Simulation summary

- hexagonal WC [P6̄m2, No. 187], selenium atom occupying a carbon lattice site, under -3% of biaxial strain in the (0001) plane, 1 in 18: PET-OMAD-S (machine-learned potential) substitution energy E_sub 4.6 eV
- orthorhombic LiGaS₂(0 1 0) surface, 15.8 Å film: PBE0@PBE computed Eg^dir 4.797 eV; vs measured: bulk LiGaS2 (orthorhombic Pna21): band gap = 4.15 eV (single crystal, optical absorption)
- Ti2CSi [Pmn21]: PET-OMat-S (machine-learned potential) formation energy per atom -0.5 eV per atom
- KBiO₃(112̄0) surface [R3̄c, No. 167], 9.1 Å film: PBE work function 6.3 eV
- AuPdZn2 [Fm-3m]: LDA (remark: doubtful: it includes the strain energy of another functional's geometry) formation energy per atom -0.4 eV per atom
- HfSiO₄ [Cmmm, No. 65], neutral oxygen monovacancy (next to 1 Hf and 2 Si), 24-atom cell, from the pure elements: PBEsol formation energy 5.3 eV
- AlV(112̄0) surface [P6̄m2, No. 187], 8.2 Å film: PBEsol work function 4.0 eV
- AuCuIn8 [C222], (010) surface, 18.3 Å film: PBE work function 3.9 eV
- LuOs₂Si₂(1 0 0) surface [I4/mmm, No. 139], 8.2 Å film: PBE computed energy band gap 0.0 eV
- K2AgGaF6 [Fm-3m]: PBE0@PBE computed energy band gap 5.0 eV
- FePd(101̄0) surface [R3̄m, No. 166], 3.9 Å film: MACE-MPA-0 (machine-learned potential) surface energy σ 1.6 J/m^2
- In4AlGaAs6 [Cm]: B3LYP computed energy band gap 1.2 eV